Simulation summary

According to LDA, ordered Ge<sub>0.5</sub>Si<sub>0.5</sub>O<sub>2</sub> [C222<sub>1</sub>, orthorhombic] ((010) plane strained biaxially by +1%) has a volume per atom of 13 Å^3/atom. According to PBE, AlLa<sub>2</sub>O<sub>6</sub>Ru [P4/mmm, tetragonal] has an electronic density of states near the Fermi level (within about 0.2 eV) of 0.362 states/eV per atom. As measured, Ga2O3 (C2/m) has a volume of 10.44 Å³/atom (273 K, diffraction). According to PBE, gallium oxide [R3m, rhombohedral] has a volume per atom of 11 Å^3/atom. According to r2SCAN, Hf3Ge2 [P4/mbm] has an electronic density of states near the Fermi level (within about 0.2 eV) of 0.597 states/eV per atom. At the PBEsol level, Pb5Se3Te2 [C2/m] (-1% biaxial strain in the (001) plane) shows a volume per atom of 30 Å^3/atom. At the HSEsol level, MnMoN<sub>2</sub> [P-6m2, hexagonal] ((11-20) plane strained biaxially by +1%) shows a largest on-site spin moment of 3.732 μ_B. According to PBEsol, Co<sub>3</sub>Fe<sub>2</sub>Ni<sub>3</sub> [P-4m2, tetragonal] ((001) plane strained biaxially by +1.5%) has an electronic density of states near the Fermi level (within about 0.2 eV) of 0.749 states/eV per atom, a spin polarization near the Fermi level of -49.86 %, a largest on-site spin moment of 2.706 μ_B, an E<sub>strained</sub> − E<sub>unstrained</sub> of 3.571 meV/atom and an average in-plane normal stress (+ tensile, − compressive) of 3.638 GPa. According to PBE, LiNaSe [F-43m, cubic] has a unit cell dimension a of 6.493 Å, a mass per unit volume of 2.643 g/cm3, an average nearest-neighbor distance of 2.811 Å, a shortest Na nearest-neighbour distance of 2.811 Å and a distance from sodium to the furthest atom in its first coordination sphere of 2.811 Å. According to r2SCAN, Ge<sub>2</sub>Hf<sub>2</sub>NiPt [P-4m2, tetragonal] ((001) plane strained biaxially by +2%) has a lowest optical phonon frequency at Γ (imaginary shown as negative) of 104.8 cm⁻¹. At the PBEsol level, ordered Cd<sub>0.5</sub>Hg<sub>0.5</sub>S [P-4m2, tetragonal] shows a volume per atom of 25 Å^3/atom. At the MACE-MPA-0 (machine-learned potential) level, GeIn<sub>2</sub>O<sub>7</sub>Si [Cm, monoclinic] shows a lowest optical phonon frequency at Γ (imaginary shown as negative) of 96.08 cm⁻¹. At the PBEsol level, TaNbW2 [Pm] shows a volume per atom of 16 Å^3/atom. According to PBE+D3(BJ), Cd<sub>2</sub>O<sub>8</sub>SSe [Amm2, orthorhombic] has an electron band mass of 0.41 mₑ. At the PBEsol level, ordered Ba<sub>0.8</sub>Ca<sub>0.2</sub>SnO<sub>3</sub> [P4/mmm, tetragonal] (remark: doubtful: it includes the strain energy of another functional's geometry) shows a formation energy of -2.3 eV per atom. According to LDA, indium bismuthide [P4/nmm, tetragonal] has an electronic density of states near the Fermi level (within about 0.2 eV) of 0.258 states/eV per atom and an average electron speed at the Fermi level of 6.832 10⁵ m/s. At the PBEsol level, In2GaAlO6 [Cm] (-3.6% biaxial strain in the (100) plane, other dimensions held) shows an electron band mass of 0.25 mₑ. According to LDA, ordered In<sub>0.6</sub>Al<sub>0.4</sub>Sb [Imm2, orthorhombic] has a calculated energy gap of 0.3 eV. According to PBEsol, AsCuILu [P3m1, trigonal] (using the LuCuPI cell parameters) has an average nearest-neighbor distance of 2.459 Å and a mean distance between the As site and its first-shell neighbors of 2.273 Å. According to PBE+D3(BJ), Na2BiSbO6 [R3] (+1% biaxial strain in the (0001) plane, other dimensions held) has an electron band mass of 0.42 mₑ. Measurements on unstrained SnO2 (rutile, P42/mnm) find a band gap of 3.7 eV (0 K). At the HSE06@PBE level, anatase-type tin dioxide ((001) plane strained biaxially by +2.4%) shows a calculated energy gap of 3.1 eV. According to rigid-ion Morse (force field), MgNiO2 [C2/m] has an isotropic shear modulus μ (Hill approximation) of 108.0 GPa and a Hill-averaged Young's modulus of 270.0 GPa. At the r2SCAN level, O<sub>8</sub>Sb<sub>3</sub>V<sub>2</sub> [C2/c, monoclinic] shows a largest on-site spin moment of 1.500 μ_B. According to PBE, Ca<sub>5</sub>Ge<sub>3</sub>H [I4/mcm, tetragonal] ([100], [001] shear strain component = +2.25%) has an E<sub>strained</sub> − E<sub>unstrained</sub> of 1.127 meV/atom and a shear stress of 0.691 GPa. As measured, unstrained GeO2 (rutile-type, P42/mnm) has a highest zone-centre phonon of 873 cm⁻¹ (300 K, micro-Raman spectroscopy). At the rigid-ion Morse (force field) level, rutile germanium dioxide [P4<sub>2</sub>/mnm, tetragonal] (-0.8% [100] uniaxial strain) (remark: without LO-TO splitting) shows an ω<sub>max</sub>(Γ) of 980 cm⁻¹. At the LDA level, AsB<sub>2</sub>N [P-6m2, hexagonal] shows a formation energy of 0.6 eV per atom. At the PBE level, F<sub>8</sub>PdPt [C2, monoclinic] (+0.5% [100] uniaxial strain) shows a calculated energy gap of 0.7 eV. At the PBEsol level, Ge<sub>5</sub>Si<sub>6</sub> [C2/c, monoclinic] (pressure: 6 GPa) shows a calculated energy gap of 0.0 eV. At the r²SCAN+D3(BJ) level, ordered AlSe<sub>0.5</sub>S<sub>0.5</sub> [P-6m2, hexagonal] (ordered P-6m2 structure with 33% unlike-atom pairs) shows a volume per atom of 23 Å^3/atom. At the rSCAN level, Fe<sub>5</sub>Mn<sub>3</sub> [Im-3m, cubic] shows an electronic density of states near the Fermi level (within about 0.2 eV) of 0.914 states/eV per atom, a spin polarization near the Fermi level of 46.29 % and a largest on-site spin moment of 2.309 μ_B. In experiments on ZrO2 (P21/c), the band gap is 5.5 eV. At the PBE0@PBE level, rutile-type ZrO2 [P42/mnm] shows a calculated energy gap of 6.3 eV. At the PBE+U level, B<sub>2</sub>Co<sub>2</sub>O<sub>6</sub>Sr [I-42m, tetragonal] shows a volume per atom of 13 Å^3/atom. At the HSEsol level, NbO<sub>5</sub>Ta [Pm, monoclinic] (+1% [001] uniaxial strain) shows a calculated direct band gap of 4.088 eV.